Simulation summary

## AuLa4C (C2/c, #15)
DFT-r2SCAN results
mean atomic volume: 29.4 Å³ per atom

## SnAg4Sr2Ge3 (P-4m2, #115)
DFT-r2SCAN results
mean atomic volume: 22.6 Å³ per atom

## KMnPO4·H2O (Pmn21)
r²SCAN+U results
mean atomic volume: 11.5 Å³ per atom

## Ca2IrSi2 (P4/mbm)
DFT-r2SCAN results
mean atomic volume: 19.4 Å³ per atom

## NaTl(SO4)2 (C2/m)
DFT-r2SCAN results
mean atomic volume: 13.5 Å³ per atom

## Ca2NF (I41/amd, #141)
DFT-r2SCAN results
mean atomic volume: 15.3 Å³ per atom

## V2CaO6 (C222, #21)
DFT-r2SCAN results
mean atomic volume: 13.6 Å³ per atom

## AuNiV2 (P4/mmm, #123)
DFT-r2SCAN results
mean atomic volume: 13.6 Å³ per atom

## Tl2Nb3Br9 (C2/m)
r²SCAN+rVV10 results
mean atomic volume: 28.6 Å³ per atom
experiment: volume 28.82 Å³/atom (diffraction)

## Al2Bi2BaO7 (R32, #155)
DFT-r2SCAN results
mean atomic volume: 17.7 Å³ per atom

## β-Pd3Mg
DFT-r2SCAN results
mean atomic volume: 15.2 Å³ per atom

## Be2LiAsH2 (P21/m, #11)
DFT-r2SCAN results
mean atomic volume: 12.5 Å³ per atom

## Mn2SrSb2 (P-3m1, #164)
r²SCAN+rVV10 results
mean atomic volume: 27.8 Å³ per atom

## Sc4HfN4 (I4/m)
DFT-r2SCAN results
mean atomic volume: 12.8 Å³ per atom

## NbHfB2 (Amm2, #38)
DFT-r2SCAN results
mean atomic volume: 12.1 Å³ per atom

## NbVIrPt (Pmmm)
DFT-r2SCAN results
mean atomic volume: 15.1 Å³ per atom

## Li2MgSnBr6 (R3)
r²SCAN+rVV10 results
mean atomic volume: 26.2 Å³ per atom

## Sc3MgAu4 (R-3m)
DFT-r2SCAN results
mean atomic volume: 19.0 Å³ per atom

## ZnCoTi (P4mm, #99)
DFT-r2SCAN results
mean atomic volume: 13.5 Å³ per atom

## Sc2Pt2Sn (P4/mbm)
DFT-r2SCAN results
mean atomic volume: 19.0 Å³ per atom

## MnCo2Ni8 (C2/m)
DFT-r2SCAN results
mean atomic volume: 10.8 Å³ per atom

## Mn4(C2O4)(PO4)2·2H2O (P21/c, #14)
r²SCAN+U+rVV10 results
mean atomic volume: 11.4 Å³ per atom
experiment: volume 11.57 Å³/atom (296 K, diffraction)

## AlCoFe14 (Cmmm, #65)
DFT-r2SCAN results
mean atomic volume: 11.8 Å³ per atom

## PdYF6 (P-1, #2)
DFT-r2SCAN results
mean atomic volume: 14.8 Å³ per atom

## InRh6Mn5 (Immm, #71)
DFT-r2SCAN results
mean atomic volume: 14.4 Å³ per atom

## PdHf2Si2 (C2/m, #12)
DFT-r2SCAN results
mean atomic volume: 16.6 Å³ per atom

## IrRhCaP2 (C2/m, #12)
DFT-r2SCAN results
mean atomic volume: 17.7 Å³ per atom

## MoCuTeO6 (P21212, #18)
r²SCAN+U+rVV10 results
mean atomic volume: 12.8 Å³ per atom

## UY2O6 (Immm, #71)
DFT-r2SCAN results
mean atomic volume: 12.5 Å³ per atom

## PuLiRb2F6 (Fm-3m, #225)
r²SCAN+U results
mean atomic volume: 16.5 Å³ per atom

## Rb3KTl2H6 (P-3m1)
DFT-r2SCAN results
mean atomic volume: 23.1 Å³ per atom

## ordered Hg1.75Cd0.25H3 (P-1, #2)
DFT-r2SCAN results
mean atomic volume: 17.7 Å³ per atom